First-principles data

With r²SCAN, we obtain for trigonal CBTS (BaCu2SnS4) in P3_121, #152 a most intense Raman peak of 319 cm^-1, an area percentage of the strongest Raman peak of 56, an absolute Raman efficiency of the dominant peak of 35000 ×10⁻⁹ per cm per sr, a Raman efficiency (total) of 63000 ×10⁻⁹ per cm per sr and an average electronic dielectric constant of 7.85. Measurements on BaCu2SnS4 (trigonal P31) find an electronic permittivity of 4.8 (film, spectroscopic ellipsometry).
With r²SCAN, we obtain for tetragonal Zr2RuPdSb2 in I-42d, #122 a most intense Raman peak of 193 cm^-1, an area percentage of the strongest Raman peak of 18, an absolute Raman efficiency of the dominant peak of 2000 ×10⁻⁹ per cm per sr, a Raman efficiency (total) of 11000 ×10⁻⁹ per cm per sr and an average electronic dielectric constant of 16.60.
With r²SCAN, we obtain for half-Heusler VCoGe a most intense Raman peak of 257 cm^-1, an area percentage of the strongest Raman peak of 76, an absolute Raman efficiency of the dominant peak of 16000 ×10⁻⁹ per cm per sr, a Raman efficiency (total) of 21000 ×10⁻⁹ per cm per sr and an average electronic dielectric constant of 24.94.
Calculations on trigonal SrSnTeO6 in P312, #149 with r²SCAN yield a most intense Raman peak of 686 cm^-1, an area percentage of the strongest Raman peak of 61, an absolute Raman efficiency of the dominant peak of 190 ×10⁻⁹ per cm per sr, a Raman efficiency (total) of 300 ×10⁻⁹ per cm per sr and an average electronic dielectric constant of 3.23.
With r²SCAN, we obtain for monoclinic Na2BaSi2O6 in P2_1, #4 a most intense Raman peak of 627 cm^-1, an area percentage of the strongest Raman peak of 16, an absolute Raman efficiency of the dominant peak of 16 ×10⁻⁹ per cm per sr, a Raman efficiency (total) of 100 ×10⁻⁹ per cm per sr and an average electronic dielectric constant of 2.61.
Calculations on monoclinic Cu2Ga2Te3S in C2, #5 with r2SCAN+rVV10 and r2SCAN yield a most intense Raman peak of 156 cm^-1, an area percentage of the strongest Raman peak of 29, an absolute Raman efficiency of the dominant peak of 9200 ×10⁻⁹ per cm per sr, a Raman efficiency (total) of 32000 ×10⁻⁹ per cm per sr and an average electronic dielectric constant of 10.68.
With r²SCAN, we obtain for AgCd2AlS4 in I-42m a most intense Raman peak of 249 cm^-1, an area percentage of the strongest Raman peak of 42, an absolute Raman efficiency of the dominant peak of 480 ×10⁻⁹ per cm per sr, a Raman efficiency (total) of 1100 ×10⁻⁹ per cm per sr and an average electronic dielectric constant of 5.34.
With r²SCAN, we obtain for CuAu-I Ga0.5Al0.5As a most intense Raman peak of 248 cm^-1, an area percentage of the strongest Raman peak of 44, an absolute Raman efficiency of the dominant peak of 1000 ×10⁻⁹ per cm per sr, a Raman efficiency (total) of 2300 ×10⁻⁹ per cm per sr and an average electronic dielectric constant of 9.73.